DFT results

## In2Ga2As3Sb [R3m]
PET-OMAD-S (machine-learned potential) results
enthalpy of formation: -0.2 eV/atom

## Sr₃BiO [Pm3̄m, #221]
r²SCAN results
calculated band-gap energy: 0.0 eV

## HgCdC₄N₄S₄ [I4̄, #82]
r²SCAN results
remark: without LO-TO splitting
highest-frequency Γ mode without LO–TO splitting: 2202 1/cm
measured: highest zone-centre phonon 2120 cm⁻¹ (FTIR absorption)

## SnCuGe [F-43m]
AM05 results
remark: without LO-TO splitting
highest-frequency Γ mode without LO–TO splitting: 169 1/cm

## GaAlN₂ [R3m, #160], under uniaxial strain of +0.5% in the [112̄0] direction
PBEsol results
calculated lowest direct band-gap energy E_dir: 2.639 eV

## In₂Al₃P₅ [I4̄m2, #119]
GFN1-xTB (tight binding) results
isotropic shear modulus μ (Hill approximation): 29.88 GPa
Young's modulus (Voigt–Reuss–Hill average): 78.53 GPa
C11: 115.8 GPa
C12: 39.07 GPa
C13: 57.85 GPa
C33: 92.20 GPa

## Ag₂HgGeTe₄ [I4̄2m, #121], +1.5% biaxial strain parallel to (100)
r²SCAN results
E(ε) − E(0): 1.759 meV atom⁻¹
average in-plane stress (tensile positive): 0.585 GPa

## Ga₅AlN₄Sb₂ [P3m1, #156]
PBEsol results
mean atomic volume: 16 Å³/atom